DFT results

1. Na2Ga2GeS6 (Fdd2), on the r2SCAN structure: an optimally tuned hybrid with spin-orbit coupling calculated minimum direct band gap 4.73 eV; vs experimental value: band gap = 3.1 eV